Computed values

Q: What does hybrid DFT (HSE06) give for NaInGeSiAs4 in I-4?
A: The calculated minimum direct energy gap is 0.84 eV.

Task: estimate the r2SCAN+rVV10 result for Y2Ir3Si in R-3m.
Answer: mass density 12.60 g cm⁻³, energy relative to the most stable decomposition products 11 meV per atom, cohesive energy per atom 7.05 eV per atom and DOS at the Fermi level 0.56 per eV per atom

Q: What does DFT (r2SCAN) give for ErCoGe in P-62m?
A: The G is 68 GPa and the tensile modulus is 166 GPa.

Task: estimate the DFT (r2SCAN) result for Cd₂AuAlS₄ in No. 121.
Answer: mass density 5.20 g cm⁻³, energy relative to the most stable decomposition products 70 meV per atom and cohesive energy per atom 3.39 eV per atom

Q: What does DFT (r2SCAN) give for Po₂Te in No. 5?
A: The compression modulus is 25 GPa.

Q: What does DFT (r2SCAN) give for Cu3In8GaSe14 in P1?
A: The G is 16 GPa and the tensile modulus is 42 GPa.

Task: estimate the perturbation theory (r2SCAN) result for Tl₂InGaTe₄ in No. 132.
Answer: ε_∞ used in AMSET 11.5

Q: What does r2SCAN+rVV10 give for the (2-1-12) surface of CsFeAlH6 in P312 (no spin) (remark: perhaps lowered by a distortion)?
A: The surface energy is 0.5 J m-2.

Q: What does r2SCAN with independent particles and HSE06's gap, at 589 nm give for Hg2WO4 in P21/c?
A: The birefringence at 589 nm (if below the direct band gap) is 0.608 and the index of refraction at λ = 589 nm (if hν is below the direct bandgap) is 2.40.

Task: estimate the Meep, on r2SCAN+U with the gap of HSE06 result for TiGeVO₆ in No. 113.
Answer: wire-grid polarisation extinction ratio for 193 nm light 56.1 dB

Task: estimate the perturbation theory (r2SCAN) result for SiC in P-3m1 (temperature: 900, bands: hse06, carriers: holes, doping: 19).
Answer: ε_∞ used in AMSET 6.8

Q: What does DFT (r2SCAN) give for zirconium orthogermanate (ZrGeO₄) in No. 88?
A: The mass density is 6.00 g cm⁻³, the energy relative to the most stable decomposition products is -12 meV per atom and the cohesive energy per atom is 6.26 eV per atom.

Q: What does PBEsol, with the gap widened to HSE06's give for platinum disulphide (PtS₂) in No. 164 (carriers: electrons)?
A: The optical dielectric constant ε_∞ with the gap opened to match HSE06 is 19.8 and the static dielectric constant ε_0 with a scissor correction to the HSE06 gap is 21.2.

Task: estimate the r2SCAN+rVV10 result for MgAl₂Te₄(121) in No. 25.
Answer: surface energy 0.5 J m-2

Q: What does DFT (r2SCAN) give for lithium aluminium oxide (LiAlO₂) in No. 230?
A: The mean atomic volume is 12 Å³/atom.
When LiAlO2 (P41212) is measured, the volume is 10.52 Å³/atom (diffraction).

Task: estimate the DFT (r2SCAN) result for Ti16Co13 in I-43m.
Answer: compression modulus 144 GPa

Task: estimate the DFT (r2SCAN) result for Ca₄AgO₅ in No. 87 (remark: the magnetic order is undecided).
Answer: total magnetic moment per atom 0.0 μB/atom

Q: What does DFT (r2SCAN) give for MgAl4 in I4/mmm?
A: The G is 36 GPa and the tensile modulus is 93 GPa.

Q: What does r2SCAN+rVV10 give for Mg3TeSe2 in Cc?
A: The phononic thermal conductivity κ_ph parallel to the crystallographic a axis at room temperature from the BTE at the r2SCAN level is 10.02 W/mK, the b-axis κ_l at room temperature obtained by solving the BTE with the r²SCAN functional is 8.75 W/mK, the phonon thermal conductivity along the c axis at room temperature from r2SCAN Boltzmann transport calculations is 10.27 W/mK, the thermal-conductivity-weighted median phonon mean free path at room temperature from r2SCAN BTE calculations is 112.7 nm, the isotopically pure average lattice thermal conductivity at room temperature (r2SCAN, BTE) is 10.13 W/mK and the four-phonon scattering fraction for heat-carrying modes at room temperature from the Boltzmann transport equation with r2SCAN is 13.8 %.

Task: estimate the r2SCAN+rVV10 result for Sn₃S₄(211) in No. 221.
Answer: surface energy 0.1 J m-2

Q: What does Boltzmann equation in r2SCAN give for NiPtS2 in P42/m (remark: without scattering by electrons)?
A: The r2SCAN Boltzmann-transport lattice thermal conductivity anisotropy (highest/lowest direction) at room temperature is 1.50, the minimum principal component of κ_ph(300 K) from the BTE at the r²SCAN level is 15.85 W/mK and the r²SCAN-calculated mean κ_ph at room temperature is 21.2 W/mK.

Task: estimate the r2SCAN+rVV10 result for C₂₀H₅₆Br in No. 35.
Answer: total magnetic moment per atom 0.0 μB/atom

Task: estimate the r2SCANh result for Rb₂ZnAlAs₂I in No. 119.
Answer: mean atomic volume 29 Å³/atom

Task: estimate the r2SCAN+rVV10, from the optical spectrum result for Zn₃In₂₀SnO₃₂ in No. 215.
Answer: intraband plasma frequency 1.90 eV

Task: estimate the DFT (r2SCAN) result for dirhodium trioxide (Rh₂O₃) in No. 60.
Answer: compression modulus 263 GPa

Q: What does DFT (r2SCAN) give for Cu₃GaS₄ in No. 121?
A: The ΔR between polarizations at 555 nm is 1 points.

Q: What does r2SCAN+rVV10 give for La₂SnS₅(010) in No. 55?
A: The surface energy is 0.6 J m-2.

Task: estimate the DFT (r2SCAN) result for Re2Fe3Si8 in I41/a.
Answer: mass density 7.71 g cm⁻³, energy relative to the most stable decomposition products 86 meV per atom and cohesive energy per atom 5.36 eV per atom

Q: What does DFT (r2SCAN) give for RhIrSb₂S₂ in No. 4?
A: The compression modulus is 140 GPa.

Task: estimate the DFT (r2SCAN) result for MgNi₃C in No. 221.
Answer: r²SCAN fraction of the positive part of CTE(300 K) compensated by modes with γ_i < 0 0.00 % and mean linear thermal expansion coefficient at room temperature within the full quasi-harmonic approximation (r2SCAN) 9.4 ×10⁻⁶ K⁻¹

Task: estimate the r2SCAN+rVV10 result for PbBi₃ in No. 229.
Answer: total magnetic moment per atom 0.0 μB/atom

Task: estimate the DFT (r2SCAN) result for Bi₃Rh₃O₁₁ in No. 201.
Answer: mass density 9.13 g cm⁻³, energy relative to the most stable decomposition products -13 meV per atom, cohesive energy per atom 4.31 eV per atom and DOS at the Fermi level 0.18 per eV per atom